| crystal | space group | case | observed | functional | result |
|---|---|---|---|---|---|
| CsCdAs | P6_3/mmc | compare: structure | - | DFT (PBEsol) | V_0 (PBEsol) 34.02 Å³/atom; formation energy calculated with the PBEsol functional -0.385 eV per atom |
| Pd3PbBiS2 | R-3m | compare: mixture | - | DFT (PBEsol) | V_0 (PBEsol) 20.33 Å³/atom; formation energy calculated with the PBEsol functional -0.404 eV per atom |
| barium lutetium tantalate (Ba2LuTaO6) | Fm-3m | compare: mixture | - | DFT (PBEsol) | V_0 (PBEsol) 14.52 Å³/atom; formation energy calculated with the PBEsol functional -3.270 eV per atom |
| K2NaIF2 | P4/mmm | compare: mixture | - | DFT (PBEsol) | V_0 (PBEsol) 22.95 Å³/atom; formation energy calculated with the PBEsol functional -2.272 eV per atom |
| NaAlSnO4 | P-6 | compare: mixture | - | DFT (PBEsol) | V_0 (PBEsol) 10.62 Å³/atom; formation energy calculated with the PBEsol functional -2.189 eV per atom |
| Y2Pt3Si | P-1 | compare: mixture | - | DFT (PBEsol) | V_0 (PBEsol) 18.73 Å³/atom; formation energy calculated with the PBEsol functional -1.190 eV per atom |
| LiBa2OsO6 | Fm-3m | compare: elements | volume 13.31 Å³/atom (diffraction) | DFT (PBEsol) | V_0 (PBEsol) 12.92 Å³/atom; formation energy calculated with the PBEsol functional -2.153 eV per atom; maximum local magnetic moment (PBEsol) 0.11 Bohr magnetons |
| CsInTe3 | P2_1/c | compare: mixture | - | DFT (PBEsol) | V_0 (PBEsol) 40.50 Å³/atom; formation energy calculated with the PBEsol functional -0.532 eV per atom |